First-principles data

r²SCAN+rVV10 predicts that LiTlBaMg(PO4)2(SO4) in No. 147 has a formation energy of -2.31 eV per atom.
r²SCAN+U gives Ra2MnO3 in No. 62 a formation energy of -2.43 eV per atom.
LAK predicts that Ba2BiNbO6 in Cmc21 has a formation energy of -2.70 eV per atom.
r2SCAN meta-GGA predicts that BaPbBiSbO6 in No. 4 has a formation energy of -1.81 eV per atom.
DFT (PBEsol) predicts that LiSr3NbO6 in No. 167 has a formation energy of -2.84 eV per atom.
r²SCAN+rVV10 predicts that NaBiS2 in No. 227 has a formation energy of -0.89 eV per atom.
r2SCAN meta-GGA gives RhV3S4 in No. 12 a formation energy of -1.02 eV per atom.
In the lab, Ca3N2 (Ia-3) shows a formation enthalpy of -431 kJ/mol (298 K). r2SCAN meta-GGA gives Ca3N2 in C2/m a formation energy of -0.91 eV per atom.
When PtGa (P213) is measured, the formation enthalpy is -115 kJ/mol, or -0.594 eV per atom (give or take 0.024, by direct synthesis calorimetry). r2SCAN meta-GGA predicts that PtGa in No. 62 has a formation energy of -0.71 eV per atom.
r2SCAN meta-GGA gives Hf2V3Re in No. 194 a formation energy of -0.26 eV per atom.
r2SCAN meta-GGA gives Ca7CdO8 in No. 123 a formation energy of -2.98 eV per atom.
r²SCAN+rVV10 predicts that LaAsTe in P4/nmm has a formation energy of -1.43 eV per atom.
r2SCAN meta-GGA gives Cu2ZnAl3PS5 in No. 81 a formation energy of -0.94 eV per atom.
r2SCAN meta-GGA gives Cd2GeS4 in Fd-3m a formation energy of -0.50 eV per atom.
In the lab, FeTe2 (Pnnm) shows a formation enthalpy of -17.3 kcal/mol (ε, 298 K). r2SCAN meta-GGA predicts that marcasite FeTe2 in No. 58 has a formation energy of -0.07 eV per atom.
r²SCAN+rVV10 gives SrCd2As2 in No. 62 a formation energy of -0.68 eV per atom.
r2SCAN meta-GGA gives Be3Ta2N4 in No. 194 a formation energy of -1.16 eV per atom.
r²SCAN+U predicts that Ba4Ni4CrO3(PO4)(P2O7)3 in P1 has a formation energy of -2.54 eV per atom.
r2SCAN meta-GGA predicts that Mg8IrAu7Sn8 in No. 216 has a formation energy of -0.47 eV per atom.
r2SCAN meta-GGA gives NdAgO2 in No. 166 a formation energy of -2.31 eV per atom.
r2SCAN meta-GGA predicts that WReO6 in No. 123 has a formation energy of -2.01 eV per atom.
r2SCAN meta-GGA gives ThMg26B54 in No. 191 a formation energy of -0.18 eV per atom.
r2SCAN meta-GGA predicts that GaZr3Sn3NbTe4 in No. 5 has a formation energy of -0.65 eV per atom.
r2SCAN meta-GGA gives BaIr3O6 in No. 12 a formation energy of -1.23 eV per atom.